r²SCAN+rVV10 run on Bi2ZnFe2O7 [P21] finished: calculated band gap = 1.97 eV
r²SCAN+rVV10 run on Tl2MgSnTe4 [P4/nbm] finished: V/N = 32.7 Å^3/atom
r²SCAN+U+rVV10 run on CoSbO3 [Pbcm] finished: calculated minimum direct energy gap = 2.98 eV
r²SCAN+rVV10 run on LiCuTe [P4/nmm] finished: E_f = -0.59 eV per atom
DFT-r2SCAN run on (110) Co2ZrGe surface [Fm-3m] finished: surface energy γ = 1.99 J/m²
DFT-r2SCAN run on (01-14) Cs3AgI2 surface [P-3m1] finished: surface energy γ = 0.10 J/m²
DFT-r2SCAN run on Zr2Ge3 [Immm] finished: E_f = -0.66 eV per atom
r²SCAN+rVV10 run on Al2CO5 [P-1] finished: ρ_calc = 2.86 g/cc, energy above the lowest-energy combination of other phases = 32 meV/atom, cohesive energy (E_coh) = 6.27 eV per atom
DFT-r2SCAN run on CoMnBO5 [P21/c] finished: E_f = -1.94 eV per atom
r²SCAN+U run on Cu2Sc2O5 [I41/amd] finished: V/N = 11.8 Å^3/atom; vs experiment: Cu2Sc2O5 (Pna21): volume = 11.26 Å³/atom (diffraction)
DFT-r2SCAN run on Ta24Os5Au3 [Im-3] finished: E_f = -0.28 eV per atom
AFQMC on cohesion (against r²SCAN) run on Zn2PN3 [Cmc21] finished: AFQMC correction to the cohesive energy = 0.02 eV per atom
DFT-r2SCAN run on Lu3Be2Si3 [Cmcm] finished: E_f = -0.57 eV per atom
G0W0 with spin-orbit coupling run on Bi2Se3 [R-3c] finished: calculated band gap = 0.64 eV; vs experiment: Bi2Se3 (phase not stated): band gap = 0.3 eV (direct)
DFT-r2SCAN run on V3CS2 [P63/mmc], (0001) surface finished: surface energy γ = 0.94 J/m²
r²SCAN+rVV10 run on Cu2GaAl3P2Se4 [C2] finished: bulk modulus = 80 GPa
DFT-r2SCAN run on Ta3Mo3C [P4/nmm], no spin finished: V/N = 15.0 Å^3/atom
DFT-r2SCAN run on Ti2O3 [Immm], (001) surface finished: surface energy γ = 1.27 J/m²
DFT-r2SCAN run on Sm2MoMn3Ge4 [Pm], (110) surface finished: surface energy γ = 1.00 J/m²
DFT-r2SCAN run on TbFe4Ge2 [P42/mnm] finished: ρ_calc = 8.23 g/cc, energy above the lowest-energy combination of other phases = 70 meV/atom, N(E_F) = 0.50 per eV per atom
DFT-r2SCAN run on (110) CuNiO3 surface [Cmmm] finished: surface energy γ = 0.92 J/m²
r²SCAN+rVV10 run on AuZn2Bi [P21/m] finished: V/N = 20.2 Å^3/atom
r²SCAN+U run on Na2FePdF7 [Imma] finished: maximum local magnetic moment = 4.05 Bohr magnetons, saturation magnetisation μ_0M_s = 0.24 T, energy gain of the FM state over the most stable alternative spin configuration = -70.2 meV per magnetic atom
r²SCAN+U run on CrF3 [P21/c] finished: V/N = 11.9 Å^3/atom
DFT-r2SCAN run on ScAlNb2N4 [P-3m1], (10-13) surface finished: surface energy γ = 2.51 J/m²
a learned potential, on a structure that the potential relaxed and DFT didn't run on HgSn8 [R-3m] finished: equilibrium volume V_0 from ML force field relaxation only (no DFT relaxation) = 35.28 Å^3/atom, MLIP formation energy (MLIP-relaxed structure, no DFT relaxation) = 0.052 eV per atom, ΔE_MLIP vs. competing phases (MLIP-relaxed, not DFT-relaxed) = 52 meV/atom
r²SCAN+rVV10 run on BF3 [P41212] finished: V/N = 12.6 Å^3/atom; vs experiment: BF3 (P-1): volume = 14.54 Å³/atom (diffraction)
diffusion Monte Carlo on cohesion (with LDA's fixed nodes, against r²SCAN+rVV10) run on C10H8 [P21/c] finished: DMC correction to the cohesive energy = -0.03 eV per atom
r²SCAN+rVV10 run on AgCuSF6 [P1] finished: magnetic moment per atom = 0.00 μB per atom
DFT-HSE06 run on Sr3La2Sb4 [Pc] finished: E_f = -1.32 eV per atom
DFT-r2SCAN run on NaBaAs [P63/mmc], (10-10) surface finished: VBM depth below vacuum = 2.07 eV
r²SCAN+rVV10 run on Au2VSb [P21/m] finished: maximum local magnetic moment = 2.50 Bohr magnetons, saturation magnetisation μ_0M_s = 0.00 T, abs(P(E_F)) = 0.00 %, energy gain of the FM state over the most stable alternative spin configuration = -142 meV per magnetic atom